According to PET-OMAD-S+D3(BJ) (machine-learned potential), Nb2 O10 Ta1 V1 in No. 6 (remark: without LO-TO splitting) has a top zone-centre optical mode of 1046 cm^-1.
At the PET-OMAD-S (machine-learned potential) level, cubic CsPbBr₃ in No. 221 (sheared by +5.4% between the [110] and [001] axes) (remark: without LO-TO splitting) shows a top zone-centre optical mode of 99 cm^-1.
At the GGA-PBE level, LiTl2InF6 in Fm-3m (+2% uniaxial strain along [001], other dimensions held) (remark: without LO-TO splitting) shows a top zone-centre optical mode of 445 cm^-1.
According to PET-OMat-S (machine-learned potential), Au1 Bi1 Cu1 In1 in No. 156 (remark: without LO-TO splitting) has a top zone-centre optical mode of 186 cm^-1.
At the PET-OMat-S (machine-learned potential) level, Ag3 Ca3 P2 Sb1 in No. 174 (remark: without LO-TO splitting) shows a top zone-centre optical mode of 225 cm^-1.
At the PET-OMat-S (machine-learned potential) level, Nb1 P2 Ta1 in No. 187 (remark: without LO-TO splitting) shows a top zone-centre optical mode of 371 cm^-1.
According to r²SCAN, Cu2 Ga1 O4 Sc1 in No. 164 (+1.5% (0001) biaxial strain) (remark: without LO-TO splitting) has a top zone-centre optical mode of 748 cm^-1.
At the GGA-PBEsol level, CdIn2Se4 in P-42m (+6.75% shear strain between [110] and [001]) (remark: without LO-TO splitting) shows a top zone-centre optical mode of 209 cm^-1.
At the SevenNet-l3i5 (machine-learned potential) level, Ca2 Cd2 Hg1 Mg1 O6 in No. 8 (remark: without LO-TO splitting) shows a top zone-centre optical mode of 483 cm^-1.
At the GGA-PBEsol level, In1 N2 Sc1 in No. 187 (uniaxial [0001] strain of +2.4%) (remark: without LO-TO splitting) shows a top zone-centre optical mode of 552 cm^-1.
At the PBE+D3(BJ) level, HfSnS4 in P-3m1 (remark: without LO-TO splitting) shows a top zone-centre optical mode of 356 cm^-1.
According to GGA-PBE, tetragonal ZrOS in No. 129 (remark: without LO-TO splitting) has a top zone-centre optical mode of 550 cm^-1.
At the GGA-PBEsol level, 1T-RhTe₂ in No. 164 (+2.4% (0001) biaxial strain) (remark: without LO-TO splitting) shows a top zone-centre optical mode of 192 cm^-1.
At the GGA-PBEsol level, Hf1 O6 Pb2 Ti1 in No. 99 (remark: without LO-TO splitting) shows a top zone-centre optical mode of 777 cm^-1.
According to GGA-PBE, Cd1 S5 Zn4 in No. 119 (remark: without LO-TO splitting) has a top zone-centre optical mode of 317 cm^-1.
At the SevenNet-0 (machine-learned potential) level, Ge2ScGa3S8 in C222 (remark: without LO-TO splitting) shows a top zone-centre optical mode of 335 cm^-1.
At the r²SCAN level, CrSi2 in P6422 (+1.2% uniaxial strain along [0001]) (remark: without LO-TO splitting) shows a top zone-centre optical mode of 483 cm^-1. In the lab, unstrained CrSi2 (P6422) shows a highest zone-centre phonon of 456 cm⁻¹ (single crystal, 295 K, circularly polarised Raman).
At the GFN1-xTB (tight binding) level, Ge1 Si2 Sn1 in No. 156 (remark: without LO-TO splitting) shows a top zone-centre optical mode of 375 cm^-1.
At the PET-OMat-S (machine-learned potential) level, Cl4 Cu1 Ni1 in No. 65 (remark: doubtful: it relaxed to a cell whose proportions differ from the given one's by over 8%; without LO-TO splitting) shows a top zone-centre optical mode of 293 cm^-1.
At the GGA-PBE level, Si3 Sn1 in No. 115 (-1% (110) biaxial strain) (remark: without LO-TO splitting) shows a top zone-centre optical mode of 450 cm^-1.
At the SevenNet-l3i5 (machine-learned potential) level, As2 B1 Ga1 in No. 160 (remark: without LO-TO splitting) shows a top zone-centre optical mode of 547 cm^-1.
At the Stillinger-Weber (force field) level, Cd1 Hg1 S1 Te1 in No. 156 (+1.5% uniaxial deformation along [112̄0], cell otherwise fixed) (remark: without LO-TO splitting) shows a top zone-centre optical mode of 343 cm^-1.
According to MACE-MPA-0+D3(BJ) (machine-learned potential), Al1 As2 Ga2 N1 in No. 44 (remark: doubtful: it relaxed to a cell whose proportions differ from the given one's by over 8%; without LO-TO splitting) has a top zone-centre optical mode of 510 cm^-1.
According to LDA, purple plague (AuAl2) in Fm-3m (+1% uniaxial strain along [111]) (remark: without LO-TO splitting) has a top zone-centre optical mode of 270 cm^-1.